Simulation summary

Task: estimate the r²SCAN result for tetragonal Sc2TiAuC (space group P4/mmm, no. 123) (at 4 gigapascals).
Answer: lattice constant a 4.458 Å, lattice constant c 4.076 Å, density 7.109 g/cm³, mean distance to the nearest neighbour 2.311 Å and mean distance from the Ti site to its 2 nearest neighbours 2.038 Å

Q: What does PBEsol+D3 give for monoclinic HCFC-31 (CH2ClF) (space group P21, no. 4)?
A: The lowest optical phonon at the zone centre (negative if imaginary) is 69.40 cm⁻¹.

Task: estimate the PET-OMat-S (machine-learned potential) result for Cu5Mg (space group R32).
Answer: volume 12.8 Å³ per atom

Task: estimate the PBEsol result for monoclinic La6N4SeS (space group C2/m, no. 12).
Answer: density of states within about 0.4 eV of the Fermi level 0.250 states/eV per atom

Q: What does SCAN give for cubic MgHfF6 (space group Fm-3m, no. 225)?
A: The calculated band gap is 8.32 eV.

Task: estimate the r²SCAN+D3(BJ)-ATM result for CaTi2O4-type magnesium aluminum oxide.
Answer: static permittivity 13.7
Measurements on MgAl2O4 (spinel, Fd-3m) find a static permittivity of 8.3 (ceramic, at 9.3 GHz).

Q: What does r²SCAN give for hexagonal MoAu3 (space group P63/mmc, no. 194) (with the lattice vectors of MoIr3)?
A: The mean distance to the nearest neighbour is 2.698 Å and the mean distance from the Au site to its 12 nearest neighbours is 2.732 Å.

Task: estimate the PBEsol+DMFT result for tetragonal LaCo2Ga2B (space group P4/mmm, no. 123) (shear strain of +3.38% between the [100] and [001] directions).
Answer: largest lasting moment of a d shell in the paramagnet 0.386 μB, largest instantaneous moment of a d shell 1.446 μB and mass enhancement of the quasiparticles 1.555

Q: What does MACE-MPA-0 (machine-learned potential) give for cubic Sc3GaO (space group Pm-3m, no. 221)?
A: The shear modulus (Hill average) is 64.15 GPa, the Young's modulus (Hill average) is 160.0 GPa, the elastic constant C11 is 183.9 GPa, the elastic constant C12 is 66.04 GPa, the elastic constant C44 is 67.90 GPa and the Poisson's ratio (Hill average) is 0.247.

Q: What does PET-MAD-S 1.6 (machine-learned potential) give for tetragonal Ta3Mo5 (space group P4mm, no. 99) (remark: without LO-TO splitting)?
A: The top optical phonon is 237 cm⁻¹.

Q: What does PBEsol give for tetragonal NbPtAl2 (space group P4/mmm, no. 123) (+1.5% [001] uniaxial strain, lateral dimensions fixed) (remark: without LO-TO splitting)?
A: The top optical phonon is 333 cm⁻¹.

Task: estimate the r²SCAN result for Cd4Hg2S3TeSe2 (space group Cm) (-1.2% biaxial strain in the (001) plane).
Answer: longest distance from Te to its first shell of neighbours 2.805 Å and strain normal to the (001) plane 1.068 %

Q: What does PBEsol give for rhombohedral Ga5N4P (space group R3m, no. 160)?
A: The volume is 12.9 Å³ per atom.

Q: What does LDA give for cubic Cr2MoFe (space group Fm-3m, no. 225) (with the lattice vectors of V2MoFe)?
A: The net moment is 0.52 μB per atom.

Q: What does HSE06 give for tetragonal GaAl2Sb3 (space group I-4m2, no. 119)?
A: The calculated band gap is 1.38 eV.

Q: What does HSE06 give for MnTiNbAu (space group P4mm)?
A: The volume is 16.9 Å³ per atom.

Task: estimate the PBEsol result for monoclinic Ti4MoWAl6 (space group C2/m, no. 12) (remark: without LO-TO splitting).
Answer: top optical phonon 365 cm⁻¹

Task: estimate the r²SCAN result for cubic YGe3 (space group Pm-3m, no. 221).
Answer: energy of formation -0.34 eV per atom

Task: estimate the r²SCAN result for tetragonal SrCu2Ge2 (space group I4/mmm, no. 139).
Answer: density of states within about 0.2 eV of the Fermi level 0.308 states/eV per atom, Drude plasma energy (mean over directions) 5.860 eV, Drude plasma energy (in the basal plane) 5.343 eV, Drude plasma energy (along c) 6.776 eV, resistivity times mean free path, ρλ (mean over directions) 12.92 10⁻¹⁶ Ω m² and resistivity times mean free path, ρλ (in the basal plane) 14.81 10⁻¹⁶ Ω m²

Q: What does PBEsol give for ilmenite-type zinc metatitanate (space group R-3, no. 148)?
A: The calculated band gap is 3.03 eV.
As measured, ZnTiO3 (R-3) has a band gap of 3.1 eV.

Task: estimate the HSE06 result for orthorhombic TaW3 (space group Immm, no. 71) (under biaxial strain of +1% in the (001) plane).
Answer: lowest optical phonon at the zone centre (negative if imaginary) 157.9 cm⁻¹

Q: What does LDA give for cubic SrAu5 (space group F-43m, no. 216)?
A: The volume is 19.2 Å³ per atom.
In experiments on SrAu5 (P6/mmm), the volume is 21.10 Å³/atom (diffraction).

Task: estimate the PBEsol result for BaNiZnBr6 (space group P312) (remark: doubtful).
Answer: hole mass (harmonic mean over directions) 2.086 m_e

Q: What does PBEsol give for trigonal In6N2P3As (space group P3m1, no. 156)?
A: The bulk modulus is 74 GPa.

Task: estimate the r²SCAN+SOC result for Ge7Si3 (space group R3m) (+1.6% biaxial strain in the (11-20) plane).
Answer: calculated smallest direct gap 0.668 eV

Task: estimate the AM05 result for orthorhombic Ti3Mn (space group Immm, no. 71).
Answer: density of states within about 0.2 eV of the Fermi level 0.929 states/eV per atom and mean Fermi velocity 2.698 10⁵ m/s

Task: estimate the PBEsol result for orthorhombic Mg2SO (space group Cmmm, no. 65) (shear strain of +5.4% between the [010] and [100] directions).
Answer: static permittivity 7.0

Task: estimate the LDA result for tetragonal TiSiC2 (space group P-4m2, no. 115).
Answer: volume 11.4 Å³ per atom

Task: estimate the PBEsol result for monoclinic Sc4HfTiIr6 (space group C2/m, no. 12).
Answer: volume 16.1 Å³ per atom

Task: estimate the PBEsol result for orthorhombic Sr2ThS4 (space group Cmmm, no. 65).
Answer: calculated smallest direct gap 2.637 eV

Q: What does PBEsol give for rhombohedral CsBiS2 (space group R-3m, no. 166)?
A: The lowest optical phonon at the zone centre (negative if imaginary) is 43.55 cm⁻¹.

Task: estimate the r²SCAN result for trigonal Be3Zn3S5Se (space group P3m1, no. 156) (under biaxial strain of -1% in the (0001) plane).
Answer: strain normal to the (0001) plane 0.483 %